r2SCAN predicts that Cs4 In2 S5 (space group P-1) has a lattice constant a of 7.896 Å, a lattice constant b of 9.826 Å and a lattice constant c of 11.24 Å. As measured, it has a = 9.687, b = 11.155, c = 7.788 Å (single crystal, 123 K, single-crystal X-ray diffraction, on the paper's own axes).

HSE06 gives Mo2 V7(100) (space group C2/m) (9.0-Å-thick slab) a work function of 3.76 eV.

r2SCAN+rVV10+SOC gives the (110) surface of W2IrPt (space group P4/mmm) (5.8 Å film) a surface energy of 3.76 J/m2.

r2SCAN predicts that Te on the Sc site in scheelite ScVO4 (substituted fraction x = 1/10) has a net spin moment of the cell of 1 μB and a largest spin moment on one atom of 0.161 μB.

r2SCAN gives a neutral N self-interstitial in Hf1 Mo1 N4 Zr2 (space group P3m1) (32-atom host supercell, chemical potentials taken from the elemental phases) a defect formation energy of 1.79 eV.

r2SCAN gives HfZrNiGeSi (space group Cm) a mean distance from Hf to its 8 nearest neighbours of 2.832 Å and a mean distance from Zr to its 8 nearest neighbours of 2.835 Å.

r2SCAN predicts that H1 N1 Sr1(001) (space group Cmcm) (13.6-Å-thick slab) has an electron affinity of 1.09 eV.

PBEsol predicts that Bi1 Ca1 Cu1(10-10) (space group P6_3mc) (11.9-Å-thick slab) (remark: doubtful: the cells may differ in a second way, such as a distortion that only some of them made, so their differences needn't come from the stated change) has a surface energy of 0.95 J/m2.